Simulation summary

| Crystal | Space group | Theory | Result | measured |
|---|---|---|---|---|
| beta-silicon nitride | P63/m | AFQMC on cohesion (against r²SCAN) | change in cohesive energy on going from DFT to auxiliary-field QMC 0.07 eV/atom | - |
| Na3BF4I2 | P-421m | DFT (PBE) | D_calc 3.05 g/cm^3; energy relative to competing phases 20 meV atom⁻¹; E_coh per atom 3.94 eV/atom | - |
| Ga7Y12 | Im-3 | r2SCAN meta-GGA | cell volume per atom 26.8 Å3/atom | - |
| Pt2Xe3F14 | P1 | r²SCAN+D4 | magnitude of the lattice energy 171.7 kJ mol⁻¹ | - |
| VNaH4 | P-6 | PET-OMat, harmonic (on a structure that the potential relaxed and DFT didn't) | minimum optical mode frequency at Γ from a machine-learning force field (MLFF, imaginary modes negative) 87 cm-1; maximum phonon frequency at Γ from a machine-learned interatomic potential (no NAC) 1690 cm-1; lowest vibrational wavenumber among modes that double the unit cell (machine-learned force field, negative when imaginary) -67 cm-1; largest imaginary phonon frequency from a machine-learning potential (given as negative, 0 if none) -67 cm-1; upper limit of the phonon spectrum predicted by an ML potential 1690 cm-1 | - |
| Li7CuO11 | Cm | DFT (PBE) | cell volume per atom 9.6 Å3/atom | - |
| CeFe8Rh4 | I4/mmm | r2SCAN meta-GGA | magnetic moment 1.93 μB per atom | - |
| VF4 | Pmna | r²SCAN+U+rVV10 | cell volume per atom 12.1 Å3/atom | VF4 (P21/c): volume 12.83 Å³/atom (diffraction) |